Formula & Space group & System & Theory & Volume [Å³ per atom] & expt. \\
\hline
STe2Zn3 & I-4m2, #119 & - & PBEsol+D3 & 24.0 & - \\
CMoZr2 & P63/mmc, #194 & - & r2SCAN & 16.4 & - \\
body-centered cubic Ta & - & under biaxial strain of -0.75% in the (001) plane & PBE & 18.2 & unstrained Ta (Im-3m): volume = 18.01 Å³/atom (diffraction) \\
ordered Ta0.5Nb0.5C & P-6m2, #187 & - & LDA & 12.7 & - \\
zinc-blende AsGa & F-43m, #216 & - & PET-OMat-S (machine-learned potential) & 23.8 & volume = 22.59 Å³/atom (diffraction) \\
antifluorite Li2Se & - & - & PBEsol & 17.5 & volume = 18.05 Å³/atom (diffraction) \\
In2N4ScY & P4mm, #99 & - & r2SCAN & 12.9 & - \\
shandite Rh3S2Sn2 & - & - & PBEsol & 17.3 & - \\
wurtzite GaN & P63mc & -0.75% biaxial strain in the (0001) plane & AM05 & 11.2 & unstrained GaN (P63mc): volume = 11.52 Å³/atom (diffraction) \\
antifluorite Rb2S & Fm-3m, #225 & under biaxial strain of -0.8% in the (001) plane & PBEsol & 36.8 & unstrained Rb2S (Fm-3m): volume = 37.31 Å³/atom (diffraction) \\
zinc-blende CdS & F-43m, #216 & +3.6% uniaxial deformation along [111] & PBEsol & 25.1 & unstrained CdS (F-43m): volume = 24.81 Å³/atom (diffraction) \\
AsB2N & P-4m2, #115 & - & PBEsol & 9.5 & - \\